Calculated properties

Within LDA (VWN), LuAgPF (space group R3m) (pressurized to 8 GPa) is found to have a theoretical direct gap E_g,dir of 0.668 eV.
Within SevenNet-0 (machine-learned potential), Li3CuF6 (space group P21/c) is found to have a relative total energy (Pna21 phase taken as zero) of 12.38 meV per atom.
Cd6SSe5 (space group P3m1) was studied in PET-OMat-S (machine-learned potential), where its formation energy equals -0.6 eV/atom.
CdMgC2S6 (space group R-3) was studied in GGA-PBEsol, where its theoretical direct gap E_g,dir equals 1.336 eV.
Within GGA-PBE, Cu2AuAg (space group Pmm2) ((001) plane strained biaxially by +1%) (remark: doubtful) is found to have a density of states N(E) averaged over approximately E_F ± 0.2 eV of 0.303 states/eV per atom.
Within SCAN, Mg2AgCd (space group Fm-3m) is found to have a formation energy of -0.2 eV/atom.
Within r²SCAN, LaPd2As2 (space group I4/mmm) is found to have a density of states N(E) averaged over approximately E_F ± 0.2 eV of 0.301 states/eV per atom.
Within GGA-PBEsol, In7P6As (space group Cm) is found to have a unit-cell edge length a of 18.19 Å, a b-axis lattice constant of 4.180 Å, a cell length c of 10.23 Å, a density ρ of 4.900 g/cm3, an average distance from each atom to its closest neighbor of 2.550 Å and an angle β between the conventional lattice vectors a and c of 112.0 degrees.
SnSe (space group Fm-3m) (using the GeSe cell parameters) was studied in PET-MAD-S 1.6 (machine-learned potential), where its bulk modulus K equals 112 GPa. Experimentally, unstrained SnSe (alpha-SnSe, GeS type, orthorhombic Pnma) has a bulk modulus of 31.1 GPa (synchrotron powder XRD in DAC).
HfC (space group Fm-3m) (on the lattice of HfN) was studied in GGA-PBE, where its density of states N(E) averaged over approximately E_F ± 0.2 eV equals 0.139 states/eV per atom, its isotropic shear modulus μ (Hill approximation) equals 215.4 GPa, its Young's modulus (Voigt–Reuss–Hill average) equals 527.6 GPa, its elastic stiffness coefficient c11 equals 688.2 GPa, its elastic stiffness coefficient c12 equals 135.2 GPa and its elastic stiffness coefficient c44 equals 182.1 GPa. In experiments on unstrained HfC (B1 NaCl, Fm-3m), the C11 is 500 GPa (298 K), the C12 is 114 GPa (298 K) and the C44 is 180 GPa (298 K). In experiments on unstrained HfC (Fm-3m), the shear modulus is 186 GPa (average shear modulus) and the Young's modulus is 464 GPa.
ZrGeSb (space group P4/nmm) was studied in GGA-PBEsol, where its unit-cell edge length a equals 3.782 Å, its cell length c equals 8.594 Å, its density ρ equals 7.718 g/cm3, its average distance from each atom to its closest neighbor equals 2.822 Å, its distance from zirconium to the closest atom in its first coordination shell equals 2.861 Å and its maximum distance from Zr to its first-shell neighbors equals 3.099 Å.
Within GGA-PBEsol, SnSi2 (space group I4/mmm) is found to have a mean atomic volume of 19 Å³ per atom.
A freestanding sheet of ScBCO was studied in GGA-PBEsol (remark: doubtful), where its VBM depth below vacuum equals 4.7 eV.
Fe4Se3F5 (space group Cmcm) was studied in r²SCAN (remark: not the ground state; doubtful: it includes the strain energy of another functional's geometry), where its formation energy equals -1.4 eV/atom.
Co3NiSi8 (space group I4/mmm) (under uniaxial strain of -0.75% in the [110] direction) was studied in GGA-PBE, where its theoretical band gap E_g equals 0.0 eV.
NbWCo6 (space group P-6m2) (+2.4% biaxial strain in the (0001) plane) was studied in AM05, where its density of states N(E) averaged over approximately E_F ± 0.2 eV equals 0.961 states/eV per atom.
Within WC, PbSbS2Br (space group C2/m) (+1% uniaxial strain along [100]) is found to have a m_e* of 0.29 m_0.
Within GGA-PBEsol, Ta2Cr2TiC5 (space group I4/mmm) (using the Ta2W2TiC5 cell parameters) is found to have a density of states N(E) averaged over approximately E_F ± 0.2 eV of 0.502 states/eV per atom, a spin polarization near the Fermi level of 50.36 % and a maximum local spin moment of 1.839 μB.
Within r²SCAN+D3(BJ), In2SeS (space group P-3m1) is found to have a m_e* of 0.14 m_0.
CoAl3 (space group Pm-3m) (+3% uniaxial strain along [111], other dimensions held) was studied in GGA-PBE, where its softest optical mode frequency at q = 0 (negative if unstable) equals 105.0 cm⁻¹.
Within GGA-PBEsol, RbAgO (space group P4/nmm) is found to have a mean atomic volume of 25 Å³ per atom. As measured, RbAgO (I-4m2) has a volume of 24.55 Å³/atom (diffraction).
Within GGA-PBEsol, Th2MnN3 (space group C2/m) is found to have a mean atomic volume of 14 Å³ per atom.
Within PBE0@PBE, Ca2MgH4P2O10 (space group P-1) ((001) plane strained biaxially by +1%) is found to have a theoretical band gap E_g of 8.2 eV.
Within GGA-PBE, Mn3PtAu2Sb3 (space group P3m1) (remark: doubtful: it includes the strain energy of another functional's geometry) is found to have a formation energy of -0.1 eV/atom.
Within MACE-MPA-0 (machine-learned potential), ordered Ta0.5Nb0.5Co3 (space group P4/mmm) (under uniaxial strain of +0.8% in the [001] direction) is found to have an E_strained − E_unstrained of 0.541 meV per atom and a σ_uniaxial (tensile > 0) of 1.786 GPa.
Hf2GeSiO8 (space group Cmmm) was studied in HSE06@PBE, where its theoretical band gap E_g equals 3.3 eV.
ordered W0.5Mo0.5Se2 (space group P-6m2) was studied in PBE0@PBE, where its theoretical direct gap E_g,dir equals 2.611 eV. Experimentally, W0.5Mo0.5Se2 (alloy, P63/mmc) has a smallest direct gap of 1.56 eV (optical absorption at room temperature).
BVC2 (space group R3m) was studied in GGA-PBE, where its unit-cell edge length a equals 2.928 Å, its cell length c equals 14.52 Å, its density ρ equals 3.966 g/cm3 and its average distance from each atom to its closest neighbor equals 1.741 Å.
Within RPBE, a freestanding sheet of ordered GaSe0.5S0.5 (biaxially strained in plane by -1%) (remark: doubtful) is found to have a VBM depth below vacuum of 6.0 eV.
Mg2CdZnSe4 (space group Pm) was studied in GGA-PBEsol, where its average Se-site bond length (4 nearest neighbors) equals 2.556 Å.
Within GGA-PBEsol, ZrS2 (space group Fm-3m) is found to have a formation energy of -1.4 eV/atom. Experiment gives ZrS2 (hexagonal, P-3m1) a formation enthalpy of -577.4 kJ/mol (298 K).
Rb6ClBr5 (space group C2/m) (-1% biaxial strain in the (100) plane) was studied in r²SCAN, where its theoretical band gap E_g equals 4.9 eV.